formula & space group & case & functional & remark & result & measured \\
\hline
In$_{3}$GaSe$_{4}$ & P3m1 & (0001)-plane biaxial strain: -0.5% & rev-vdW-DF2 & - & strain energy E$_{s}$ 0.369 meV per atom; half-trace of the in-plane stress tensor (compression negative) -0.384 GPa & - \\
CdMgSSe & P3m1 & - & vdW-DF & - & V/N 27.5 A^3/atom & - \\
PbSnI$_{6}$ & R3 & under uniaxial strain of -2.4% in the [11$\bar{2}$0] direction & PBEsol+D3 & - & orientationally averaged effective hole mass (harmonic average) 1.007 m₀ & - \\
TaFe$_{2}$ & Fd$\bar{3}$m & - & MACE-MPA-0 (machine-learned potential) & - & formation energy per atom -0.21 eV per atom & TaFe2 (P63/mmc): formation enthalpy = -57.8 kJ/mol \\
MnPtNi$_{6}$ & Fm$\bar{3}$m & - & WC & doubtful & spin polarisation in the vicinity of the Fermi level -44.19 % & - \\
Mg4NSbCl2 & I-4m2 & - & LDA & - & formation energy per atom -0.93 eV per atom & - \\
Pd6Si2Ge & P3 & - & SevenNet-0 (machine-learned potential) & doubtful: it relaxed to a cell whose proportions differ from the given one's by over 8% & formation energy per atom -0.63 eV per atom & - \\
Ga2LuAlO6 & R3 & +1% uniaxial strain along [0001] & PBE & - & orientationally averaged effective hole mass (harmonic average) 2.147 m₀; strain energy E$_{s}$ 0.614 meV per atom; applied uniaxial stress (σ > 0 for tension) 2.150 GPa & - \\
SnSi4Ge5 & R3m & - & PBEsol & - & unit-cell parameter a 3.990 Å; c lattice constant 49.10 Å; theoretical density 4.372 g/cm3; average nearest-neighbor distance 2.414 Å; shortest center-to-vertex distance in the Sn coordination polyhedron 2.541 Å; longest Sn bond length in the first coordination shell 2.635 Å & - \\
Cu & Fm-3m & - & PW91 & - & density of states N(E) averaged over approximately E$_{F}$ ± 0.2 eV 0.305 states/eV per atom; mean Fermi velocity ⟨v$_{F}$⟩ 10.86 10⁵ m/s & - \\
Ta$_{3}$WSe$_{8}$ & Imm2 & - & PBE+D3(BJ) & - & theoretical density 8.945 g/cm3; average nearest-neighbor distance 2.574 Å; unit-cell parameter a 3.388 Å; cell length b 25.33 Å; c lattice constant 5.876 Å; mean distance between the tantalum site and the 6 closest atoms 2.588 Å & W0.25Ta0.75Se2 (alloy, CdCl2 type, R-3m): density = 8.79 g/cm³ (powder, X-ray density) \\
Sn2PbSi & R3m & on the lattice of Sn2GeSi & RPBE & - & calculated bandgap energy 0.00 eV & - \\
CaMnN$_{2}$ & P6$_{3}$/mmc & ferromagnetic order & PBE & - & density of states N(E) averaged over approximately E$_{F}$ ± 0.4 eV 0.156 states/eV per atom; spin polarisation in the vicinity of the Fermi level 6.90 %; largest atomic spin magnetic moment 2.840 μB & - \\
Cd2Zn3O5 & R3m & - & PBE & - & V/N 14.0 A^3/atom & - \\
W$_{3}$Ge$_{2}$Si$_{4}$ & Fmm2 & (010)-plane biaxial strain: +1.6% & r2SCAN & doubtful & density of states N(E) averaged over approximately E$_{F}$ ± 0.2 eV 0.104 states/eV per atom & - \\
CsRbO & F$\bar{4}$3m & - & PBEsol & - & unit-cell parameter a 6.894 Å; theoretical density 4.751 g/cm3; average nearest-neighbor distance 2.985 Å; shortest center-to-vertex distance in the O coordination polyhedron 2.985 Å; longest O bond length in the first coordination shell 2.985 Å & - \\
IrCoNiAl$_{3}$ & P4mm & - & PET-OMat-S (machine-learned potential) & - & lowest optical-branch frequency at the BZ center (negative for an imaginary mode) 114.5 cm-1 & - \\
B$_{6}$N$_{5}$P & Amm2 & - & r2SCAN+D3(BJ) & - & unit-cell parameter a 6.735 Å; cell length b 2.603 Å; c lattice constant 13.75 Å; theoretical density 2.286 g/cm3; average nearest-neighbor distance 1.480 Å & - \\
ZrTaC$_{2}$ & R$\bar{3}$m & - & PBE & - & unit-cell parameter a 3.241 Å; c lattice constant 31.82 Å; theoretical density 10.20 g/cm3; average nearest-neighbor distance 2.275 Å & - \\
W$_{3}$SeO$_{12}$ & Pmm2 & - & WC & doubtful: it includes the strain energy of another functional's geometry & formation energy per atom -1.64 eV per atom & - \\
In$_{2}$AlP$_{2}$As & P3m1 & - & HSE03 & - & calculated minimum direct band gap 1.098 eV & - \\
InGaAlP$_{3}$ & P3m1 & - & GFN1-xTB (tight binding) & - & bulk elastic modulus 71 GPa & - \\
Cs$_{3}$BrI$_{2}$ & C2/m & at 6 GPa & PBE+D3(BJ) & - & m$_{e}$* 0.41 m₀ & - \\
SiGe & R$\bar{3}$m & - & PBE0@PBE & - & calculated bandgap energy 1.54 eV & Si0.5Ge0.5 (alloy, amorphous): optical gap = 1.45 eV (film, hydrogenated a-Si,Ge:H, about 50 at.% Ge, glow discharge, Tauc plot) \\
Pb$_{2}$HfZrO$_{6}$ & P4/mmm & - & r2SCAN & without LO-TO splitting & highest phonon wavenumber at q = 0 (without LO–TO splitting) 762 cm-1 & - \\
Ga$_{2}$AsCl & Pmn2$_{1}$ & (001)-plane biaxial strain: +1% & PBEsol & - & longest Cl bond length in the first coordination shell 2.576 Å; (001) out-of-plane strain -0.955 % & - \\
GaAlB$_{2}$N$_{4}$ & Amm2 & under uniaxial strain of -1% in the [100] direction & PBEsol & without LO-TO splitting & highest phonon wavenumber at q = 0 (without LO–TO splitting) 947 cm-1 & - \\
InS & - & 2D slab, using the InSe cell parameters & LDA & without LO-TO splitting & highest phonon wavenumber at q = 0 (without LO–TO splitting) 270 cm-1 & - \\
HfZrO$_{4}$ & I4$_{1}$/a & - & PBEsol & - & formation energy per atom -3.57 eV per atom & - \\
Ag$_{3}$AsO$_{4}$ & P$\bar{4}$3n & - & SevenNet-l3i5 (machine-learned potential) & - & V/N 15.2 A^3/atom & volume = 14.31 Å³/atom (diffraction) \\
MnIr$_{2}$NiAl$_{4}$ & Cmmm & - & PW91 & - & density of states N(E) averaged over approximately E$_{F}$ ± 0.4 eV 0.449 states/eV per atom; spin polarisation in the vicinity of the Fermi level -33.11 %; largest atomic spin magnetic moment 1.108 μB & - \\
SrPbBr$_{4}$ & P4/nmm & - & vdW-DF-C09 & - & V/N 30.0 A^3/atom & - \\